DFT results

crystal & space group & system & functional & remark & result & measured \\
\hline
HfFe₂BaO₆ & R3 & - & PET-OMat-S+D3(BJ) (machine-learned potential) & - & frequency of the lowest Γ-point optical mode (negative values denote imaginary frequencies) 117.0 1/cm & - \\
NiTi & P21/m & -4.5% biaxial strain in the (010) plane & PET-MAD-S 1.6 (machine-learned potential) & - & strain energy 29.33 meV atom⁻¹; avg. in-plane stress (+ = tension) -7.933 GPa & - \\
SnGe₃O₈ & P2 & [001] axis strained uniaxially by -2% & r²SCAN & doubtful & orientationally averaged effective hole mass (harmonic average) 3.377 m0 & - \\
Cr₃Mo₄TiN₈ & P3m1 & 8 GPa & LAK & - & D(E) averaged from about 0.4 eV below to about 0.4 eV above E_F 0.512 states/eV per atom & - \\
RhNb & Pmma & [010] axis strained uniaxially by +1% & r²SCAN & - & a-axis lattice constant 4.557 Å; b lattice parameter 2.840 Å; lattice constant c 4.881 Å; density 10.29 g cm⁻³; average nearest-neighbour interatomic distance 2.739 Å; minimum first-shell coordination distance d_min of Nb 2.739 Å & RhNb (Pmma): a = 4.51, b = 2.813, c = 4.808 Å (diffraction, on the paper's own axes) \\
Al₃ScO₆ & Cm & +1.2% equibiaxial strain in (100) & CHGNet 0.3.0 (machine-learned potential) & - & volume per atom 10.7 Å³/atom & - \\
Sr2TiHfO6 & Amm2 & +2% biaxial strain in the (001) plane & GGA-PBE & - & volume per atom 13.8 Å³/atom & - \\
Zn2InAlO5 & P63/mmc & +2% biaxial strain in the (0001) plane, other dimensions held & LDA & - & strain energy 10.02 meV atom⁻¹; avg. in-plane stress (+ = tension) 7.420 GPa & - \\
SnAgTeSe & R3m & - & GGA-PBE & - & volume per atom 25.7 Å³/atom & - \\
W2Mo2S5Se3 & - & sheet, +3.6% uniaxial strain in its plane, at right angles to a shortest lattice vector & optB88-vdW & - & electron band mass 0.42 m0 & - \\
AlBNSb & P3m1 & - & SevenNet-0 (machine-learned potential) & without LO-TO splitting & top zone-centre optical mode 1155 1/cm & - \\
Zn4SSe2Te & P3m1 & +0.8% biaxial strain in the (0001) plane & revPBE & - & electron band mass 0.12 m0 & - \\
cubic BaF₂ & - & -1% equibiaxial strain in (110) & GGA-PBE & - & strain energy 1.477 meV atom⁻¹; avg. in-plane stress (+ = tension) -0.930 GPa & - \\
Mg5S3Se2 & Cm & - & GGA-PBEsol & - & volume per atom 23.9 Å³/atom & - \\
γ-Si₃N₄ & - & - & GGA-PBEsol & - & electron band mass 0.38 m0 & Si3N4 (amorphous): electron mass 0.5 m_e (film, approximate value) \\
CuAg₂Co & P2/m & under biaxial strain of +1.6% in the (010) plane, other dimensions fixed & GGA-PBEsol & - & average nearest-neighbour interatomic distance 2.663 Å; minimum first-shell coordination distance d_min of Co 2.663 Å; maximum first-shell bond length around cobalt 2.764 Å & - \\
Sb₄O₅S₅ & P-1 & - & GGA-PBEsol & - & calculated band gap 0.00 eV & - \\
Mo4SSe3Te4 & Pm & - & HSE06@PBE & - & calculated minimum direct energy gap 1.404 eV & - \\
Fe₃Ru₃La₂Si₄ & P2/m & - & revPBE+U & - & D(E) averaged from about 0.4 eV below to about 0.4 eV above E_F 0.821 states/eV per atom; electron spin polarization in an energy window around E_F -42.94 %; largest local magnetic moment (spin contribution) 1.442 μB & - \\
GaSr₆P₅ & P6₃/mcm & - & GGA-PBEsol & - & volume per atom 30.9 Å³/atom & - \\
kalsilite (KAlSiO4) & P63 & +1% biaxial strain in the (0001) plane & HSE06@PBE & - & calculated band gap 6.24 eV & - \\
CuPt-ordered InGaAs2 & R3m & +2% biaxial strain in the (0001) plane, other dimensions held & MACE-MPA-0 (machine-learned potential) & - & frequency of the lowest Γ-point optical mode (negative values denote imaginary frequencies) 52.43 1/cm & - \\
InSc₂N₃ & Immm & [010] axis strained uniaxially by -3% & PET-OMAD-S+D3(BJ) (machine-learned potential) & - & volume per atom 11.2 Å³/atom & - \\
MgB₂ZrO₆ & R-3 & - & MACE-MPA-0 (machine-learned potential) & - & elastic modulus C44 59.66 GPa & - \\
HfSSe & P3m1 & - & GGA-PBE & - & calculated minimum direct energy gap 1.585 eV & - \\
wurtzite AlSb & - & in the GaSb lattice & GGA-PBEsol & - & G_Hill 27.91 GPa; modulus of elasticity (Hill average) 72.62 GPa; elastic modulus C11 102.2 GPa; elastic modulus C12 44.42 GPa; elastic modulus C13 33.74 GPa & unstrained AlSb (F-43m): Young's modulus 83 GPa (polycrystal, 298 K); unstrained AlSb (zincblende, F-43m): shear modulus 31.1 GPa (isotropic polycrystal average) \\
FeMg₂Ba₂F₁₀ & C2/m & - & PBE+U & - & volume per atom 14.1 Å³/atom & - \\
ZrHfCo₄Si₄ & Cmmm & - & GGA-PBE & - & volume per atom 13.4 Å³/atom & - \\
Pb2HfTiO6 & Pmm2 & - & MACE-MPA-0 (machine-learned potential) & - & volume per atom 14.0 Å³/atom & - \\
Ga₂TeSe & - & two-dimensional structure & GGA-PBEsol & doubtful & valence band maximum below the vacuum level 5.24 eV & - \\
orthorhombic SrH₂ & - & -3.6% equibiaxial strain in (001) & HSE06@PBE & - & calculated minimum direct energy gap 4.912 eV & - \\
CuLi₃O₃ & P4₂/mnm & under biaxial strain of +3% in the (001) plane, other dimensions fixed & GGA-PBE & - & strain energy 8.667 meV atom⁻¹; avg. in-plane stress (+ = tension) 4.984 GPa & - \\